Computed values

DFT-r2SCAN predicts that LaSbTe (Pnma) has a volume of 32 Å³ per atom.
DFT-PBE predicts that Cu₂WS₄ (I4̄2m) has a net moment of 0.0 μB per atom.
DFT-r2SCAN predicts that Cr₂Fe₃Ni₉P₇ (P6̄) has a density of 7.12 g/cm³, an energy above competing phases of 23 meV/atom, a cohesive energy of 4.61 eV/atom and a states at Fermi level of 0.35 per eV per atom.
DFT-r2SCAN gives Rb₂BeF₄ (Fddd) a density of 3.34 g/cm³, an energy above competing phases of 59 meV/atom and a cohesive energy of 4.51 eV/atom.
DFT-r2SCAN gives Mn₃As₂ (Pn3̄m) a computed band gap of 0.8 eV.
DFT-PBE gives GaVO₄ (P4̄2₁m) (spin polarisation off) a computed least direct gap of 0.59 eV.
r2SCAN+U predicts that CoTaO₄ (I4₁md) (spin polarisation off) has a shear modulus of 121 GPa and a Young's modulus of 311 GPa.
DFT-HSE06 predicts that BaMn₂As₂ (I4/mmm) has a computed band gap of 1.1 eV. When it is measured, the band gap is 0.86 eV (single crystal, infrared transmission).
DFT-r2SCAN gives Cu₂ZrS₃ (P3̄m1) an energy of formation of -0.9 eV per atom.
r2SCAN+rVV10 predicts that RbClO₄ (P3̄m1) has a volume of 20 Å³ per atom. When RbClO4 (Pnma) is measured, the volume is 16.82 Å³/atom (diffraction).
DD-r2SCANH with spin-orbit coupling gives Mg₃Nb₆O₁₁ (P3̄m1) an excess of the least direct gap over the band gap by DD-r2SCANH of 0.50 eV.
DFT-r2SCAN gives Li₅SbS (R3m) a density of 2.56 g/cm³, an energy above competing phases of 111 meV/atom and a cohesive energy of 2.87 eV/atom.
DFT-r2SCAN gives Ca₂MgP₂ (P2₁/c) a net moment of 0.0 μB per atom.
r2SCAN0 gives KCaB3O3F6 (P-6c2) a computed least direct gap of 9.06 eV, a density of 2.55 g/cm³ and an energy above competing phases of 78 meV/atom.
DFT-HSE06 predicts that KZn2(BO3)Cl2 (R32) has a volume of 21 Å³ per atom.
DFT-HSE06 gives TlC8F (P3) a computed least direct gap of 0.21 eV.